Ag2Ge2Sm [I4/mmm] / PBEsol+SOC / calculated E_gap 0.00 eV
Co4PbU [F-43m] / optB86b-vdW+SOC / calculated E_gap 0.00 eV
Ti4RuCo4Ni [P4/mmm], +1.5% biaxial strain in the (001) plane / rSCAN / calculated E_gap 0.00 eV
O5PdS2 [C2/c], under biaxial strain of +2.4% in the (010) plane, other dimensions fixed / GW (G0W0@PBEsol) / calculated E_gap 2.61 eV
In3Ga3PSb5 [Pmm2] / MS-PBEl / calculated E_gap 0.00 eV
S7SeSn2Ta2 [P3m1], shear strain of +1.5% between the [11-20] and [1-100] directions / HSE06 hybrid DFT / calculated E_gap 0.00 eV
S7Se3SnZr4 [P3m1] / DFT-LDA / calculated E_gap 0.35 eV
HfZrPtS6 [Cm] / r²SCAN+rVV10 / calculated E_gap 1.33 eV
H8SnSr2 [C2/m] / DD-r²SCANH / calculated E_gap 4.10 eV
Nb5Se4 [I4/m], cell parameters taken from Hf5Se4 / HSE06 hybrid DFT / calculated E_gap 0.00 eV; vs observed: unstrained Nb5Se4 (I4/m): band gap = 0 eV (a metal, no gap)
Co4CuNiTi2 [P4/mmm], at a pressure of 10 GPa / DFT (PBEsol) / calculated E_gap 0.00 eV
GeLi4S6Si [Cm], under biaxial strain of +3% in the (001) plane, other dimensions fixed / r2SCAN meta-GGA / calculated E_gap 1.67 eV
B2CoNi [Amm2] / DFT (PBEsol) / calculated E_gap 0.00 eV
AlCuV [P4/nmm] / DFT (PBEsol) / calculated E_gap 0.00 eV
AuNi2Pd9 [P4/mmm] / r²SCAN-L / calculated E_gap 0.00 eV
MgCd2Zn4Te7 [R3m], -0.75% biaxial strain in the (0001) plane / HSE06 hybrid DFT / calculated E_gap 1.77 eV
Pt4Rh3 [Immm], +2.4% [001] uniaxial strain / r2SCAN meta-GGA / calculated E_gap 0.00 eV
Al2As3In2N [Pmm2], +1% [001] uniaxial strain / DFT (PBEsol) / calculated E_gap 0.00 eV
indium sulfide [R-3c], +0.75% [0001] uniaxial strain / HSE06 hybrid DFT / calculated E_gap 1.45 eV; vs observed: unstrained In2S3 (β, I41/amd): band gap = 2.1 eV (indirect)
C5H5FIN [P21/m], at 3 GPa / DD-RSH-CAM / calculated E_gap 4.05 eV
magnesium ditelluride [R-3m] / DFT (PBEsol) / calculated E_gap 0.00 eV
Ge2H6KTl [Pm] / HSE06 hybrid DFT / calculated E_gap 2.69 eV
AlFeSi2 [Cmcm], +4.5% [001] uniaxial strain / DFT-LDA / calculated E_gap 0.00 eV
GaO4Os [P2_1/c], (100)-plane biaxial strain: +1% / LAK / calculated E_gap 0.00 eV